Computed values

Gd2S3-type scandium sesquioxide (Pnma, No. 62) was studied in r2SCAN, where its mean atomic volume equals 10.3 Å³/atom. In experiments on Sc2O3 (Ia-3), the volume is 11.96 Å³/atom (diffraction).
Within r²SCAN+rVV10, Au₆MgSc₅ (Immm, No. 71) is found to have a mean atomic volume of 18.9 Å³/atom.